Computed values

According to DFT (LDA), LaBaC<sub>12</sub> [P4/mmm] (remark: doubtful: it includes the strain energy of another functional's geometry) has a formation energy of 1.61 eV per atom.
According to GW (G0W0@PBE), BaF<sub>2</sub> [Fm-3m] (in the unit cell of SrF<sub>2</sub>) has a theoretical smallest direct gap of 10.43 eV. Measurements on unstrained BaF2 (fluorite, Fm-3m) find a smallest direct gap of 11.0 eV (single crystal, Γ15-Γ1 interband transition, above exciton peak, reflection spectra).
According to EAM (force field), Al<sub>2</sub>CuNi [P4/mmm] (remark: doubtful: it relaxed to a cell whose proportions differ from the given one's by over 8%) has a minimum optical phonon frequency ω<sub>min</sub> at the Γ point (imaginary modes negative) of -80.47 cm^-1.
At the r²SCAN+D4 level, BiLiO<sub>2</sub> [P4mm] (+4.5% equibiaxial strain in (100)) shows a cell volume per atom of 14.5 Å3/atom. Measurements on unstrained BiLiO2 (Ibam) find a volume of 14.51 Å³/atom (diffraction).
At the DFT-PBEsol level, stannite-type SnCdCu<sub>2</sub>Te<sub>4</sub> (remark: without LO-TO splitting) shows an ω<sub>max</sub>(Γ) of 197 cm^-1. As measured, it has a highest zone-centre phonon of 196 cm⁻¹ (powder, Raman).
At the DFT-PBE level, ordered WGe<sub>0.25</sub>Si<sub>1.75</sub> [Pm] shows a d<sub>min</sub>(W–first shell) of 2.590 angstrom and a longest W–X distance (X = first-shell neighbor) of 2.709 angstrom.
At the rVV10 level, WTe<sub>3</sub>O<sub>12</sub> [Pmm2] (remark: doubtful) shows a density of states within about 0.4 eV of the Fermi energy of 0.260 states/eV per atom.
According to DFT-PBEsol, Cs2Pb2Cl3Br3 [P-4m2] (at 1 GPa) has a volumetric strain of -3.897 %.
According to HSE06+D3(BJ), ordered In<sub>0.25</sub>Ga<sub>0.75</sub>Se [P3m1] (-2% equibiaxial strain in (0001)) has a theoretical energy gap of 1.76 eV.
According to MACE-MPA-0 (machine-learned potential), IrMgSr<sub>2</sub>O<sub>6</sub> [Fm-3m] has a formation energy of -2.21 eV per atom.
According to DFT (LDA), SrPbSn2O6 [P4/mmm] (remark: doubtful) has a harmonic mean of the directional hole effective masses of 1.354 m_e.
At the rigid-ion Morse (force field) level, Sc<sub>2</sub>GeSiO<sub>7</sub> [C2/m] (C2/m configuration, 0% heteroatomic pairs) shows a total energy with respect to the Cm-ordered phase of 6.987 meV per atom.
According to DFT (r2SCAN), Tl2Mn4O9 [C2/m] has a largest local spin magnetic moment μ<sub>spin</sub> of 3.210 Bohr magnetons.
At the DFT-PBE level, Mn<sub>2</sub>Ca<sub>2</sub>N [P4/mmm] (-1% equibiaxial strain in (001)) shows a net spin moment of 0.00 μB/atom.
At the LAK level, ZrSiO<sub>4</sub> [P-4m2] shows a theoretical energy gap of 2.99 eV. In the lab, ZrSiO4 (amorphous) shows a band gap of 6.0 eV.
At the SevenNet-0 (machine-learned potential) level, CsCl-type LiAg shows a formation energy of -0.22 eV per atom.
At the PET-OMat-S (machine-learned potential) level, WZrN<sub>2</sub> [P-6] (-3% equibiaxial strain in (0001)) shows a ΔE vs. the undeformed cell of 39.09 meV per atom and a mean in-plane normal stress in the tension-positive convention of -17.81 GPa.
At the DFT (LDA) level, MgO [F-43m] shows a theoretical energy gap of 3.33 eV. When MgO (rock-salt, Fm-3m) is measured, the band gap is 7.8 eV (approximate).
At the HSE06@PBE level, hexagonal La2O3 [P-3m1] (+1% uniaxial strain along [0001]) shows a theoretical energy gap of 5.82 eV. In experiments on unstrained La2O3 (P-3m1), the band gap is 6.0 eV (indirect, approximate).
According to DFT-PBEsol, La2AsO2 [I4/mmm] has a cell volume per atom of 20.7 Å3/atom.
At the optB86b-vdW level, a sheet of WTe<sub>2</sub> (under an in-plane biaxial strain of +0.5%) shows a ΔE vs. the undeformed cell of 0.569 meV per atom and a mean in-plane 2D stress (positive = tensile) of 0.542 N/m.
At the PBE+D3 level, P<sub>2</sub>Se<sub>3</sub> [R-3m] shows an elastic stiffness constant C<sub>44</sub> of 13.76 GPa, a ν<sub>VRH</sub> of 0.233, an aggregate compressional wave velocity V<sub>P</sub> of 3.909 km s⁻¹, a polycrystalline shear wave velocity of 2.305 km s⁻¹ and an elastic-constant Debye temperature T<sub>D</sub> of 275.0 K.
At the DFT (LDA) level, Pb<sub>2</sub>RbKO<sub>3</sub> [R-3m] shows a minimum optical phonon frequency ω<sub>min</sub> at the Γ point (imaginary modes negative) of -133.9 cm^-1.
At the DFT (r2SCAN) level, ordered Ge<sub>0.2</sub>Si<sub>0.8</sub>C [Cm] (+4.5% equibiaxial strain in (100)) shows a longest Ge–X distance (X = first-shell neighbor) of 2.000 angstrom and a strain perpendicular to the (100) plane of -2.010 %.
According to PET-OMat-S (machine-learned potential), W<sub>2</sub>TeO<sub>9</sub> [Imma] (Imma configuration, 67% heteroatomic pairs) has a cell volume per atom of 15.4 Å3/atom.
At the r²SCAN+SOC level, Sn<sub>3</sub>PdAu<sub>2</sub> [P-3m1] (remark: doubtful: it includes the strain energy of another functional's geometry) shows a formation energy of -0.26 eV per atom.
At the DFT-PBE level, CoNi2Si6 [P-3m1] (-1.5% biaxial strain in the (0001) plane) shows a cell volume per atom of 12.8 Å3/atom.
At the DFT-PBEsol level, ZnEuSi [Immm] (-1.6% equibiaxial strain in (100)) shows a density of states within about 0.2 eV of the Fermi energy of 1.647 states/eV per atom, a spin polarization near the Fermi level of 87.95 % and a largest local spin magnetic moment μ<sub>spin</sub> of 6.491 Bohr magnetons.
At the RPBE level, Pb<sub>3</sub>Y [Pm-3m] (remark: without LO-TO splitting) shows an ω<sub>max</sub>(Γ) of 110 cm^-1.
According to DFT (r2SCAN), GaInNSb [P3m1] ((0001) plane strained biaxially by +1%, remaining dimensions unchanged) (remark: doubtful) has an average Fermi velocity of 4.308 10⁵ m/s.
According to DFT-PBEsol, B<sub>3</sub>N<sub>2</sub>P [Cm] (-2.4% [010] uniaxial strain) (remark: doubtful) has a harmonic mean of the directional hole effective masses of 0.355 m_e.
At the DFT-PBEsol level, NaCl-type KI (-0.5% [110] uniaxial strain) shows a minimum optical phonon frequency ω<sub>min</sub> at the Γ point (imaginary modes negative) of 98.84 cm^-1, a direction-averaged optical dielectric constant of 2.951 and a direction-averaged n(0) of 1.718. Experimentally, unstrained KI (cubic, Fm-3m) has an electronic permittivity of 2.7 and a refractive index of 1.6581 (at 656 nm).